CoPt2Cu2 (space group P-3m1), -1.2% uniaxial strain along [0001] by EAM (force field) => strain energy 1.065 meV/atom, uniaxial stress (+ tensile, − compressive) -2.279 GPa
rhombohedral Au2SnSb2 (space group R-3m, #166), ε_biax = +3% in the (0001) plane by WC => density of electronic states g(E) within roughly 0.2 eV on either side of the Fermi level 0.502 states/eV per atom
trigonal LaSnSbO6 (space group P-31c, #163) by MACE-MPA-0 (machine-learned potential) => mean atomic volume 14.6 Å³ per atom
Ag3AuSb4Te4 (space group P-1), P-1 order with 33% unlike pairs by PET-OMat-S (machine-learned potential) => relative energy vs. Cm ordering 0.676 meV/atom
CdSnSeTe, two-dimensional (2D) nanosheet, +1% in-plane biaxial strain by MS2 (remark: doubtful) => ionization potential 4.96 eV
MnFeCo3Ni3 (space group Cccm) by GGA-PBEsol => mean atomic volume 10.6 Å³ per atom
trigonal Co2AgCu2In (space group P3m1, #156) by r²SCAN => net magnetization 0.49 Bohr magnetons per atom
tetragonal PtTiGeSi (space group P4mm, #99) by LDA => formation enthalpy -0.52 eV per atom
WN (space group C2/m) by GGA-PBEsol => mean atomic volume 10.7 Å³ per atom [measured: WN (P-6m2): volume = 10.23 Å³/atom (diffraction)]
tetragonal MnCo2Ga3 (space group P4/mmm, #123) by WC => density of electronic states g(E) within roughly 0.2 eV on either side of the Fermi level 0.433 states/eV per atom, spin polarization P close to the Fermi level -5.78 %, maximum spin magnetic moment on a single atom 2.268 μB, magnetocrystalline anisotropy energy E_MCA (positive favors an easy axis) 0.079 meV/atom, magnetocrystalline anisotropy constant K (K > 0 for an easy axis) 1.045 MJ/m³, orbital magnetic moment of the most magnetic element 0.040 μB
hexagonal SrMgGa4 (space group P-6m2, #187) by LDA => mean atomic volume 20.0 Å³ per atom
tetragonal CBrN (space group P4/nmm, #129) by OFR2 => directionally averaged hole effective mass (harmonic mean) 3.068 m₀
orthorhombic Li3NbS2Se2 (space group Cmm2, #35), ε_biax = -0.8% in the (100) plane by HSE => theoretical electronic band gap 3.44 eV
monoclinic MoSe2 (space group P21/m, #11) by LDA (remark: doubtful: it includes the strain energy of another functional's geometry) => formation enthalpy -0.59 eV per atom [measured: MoSe2 (P63/mmc): formation enthalpy = -234.2 kJ/mol (powder, 298.15 K, fluorine-combustion calorimetry)]
orthorhombic Bi2WO6 (space group Aea2, #41), ε_biax = -3% in the (001) plane by GAM => theoretical electronic band gap 2.21 eV
tetragonal SrMg2InGe (space group I4mm, #107), under 4.5 GPa pressure by PBEsol+D3(BJ) => density of electronic states g(E) within roughly 0.2 eV on either side of the Fermi level 0.264 states/eV per atom
CaGa2Bi2 (space group P63/mmc) by MACE-MPA-0 (machine-learned potential) => formation enthalpy -0.29 eV per atom
pyrochlore Y2Ru2O7 by HSE (remark: doubtful: the run may have ended in a false, metastable or unconverged electronic or spin state) => maximum spin magnetic moment on a single atom 0.097 μB [measured: ordered moment = 1.36 μB (for Ru, roughly, by neutron scattering)]
cubic Bi12TiO20 (space group I23, #197) by r²SCAN => formation enthalpy -1.52 eV per atom
ZrIn6 (space group Fm-3m) by OFR2 => theoretical electronic band gap 0.00 eV
rhombohedral MgBi2Te4 (space group R-3m, #166) by optPBE-vdW => formation enthalpy -0.42 eV per atom
orthorhombic Al4InP2Sb3 (space group Imm2, #44), +0.75% strain applied along the [001] axis by revPBE0 => theoretical electronic band gap 2.16 eV
tetragonal Pt5NiAu4 (space group P4/mmm, #123) by r²SCAN => net magnetization 0.19 Bohr magnetons per atom
tetragonal Mn3CoNi4 (space group I4/mmm, #139) by PBEsol+DMFT => theoretical electronic band gap 0.00 eV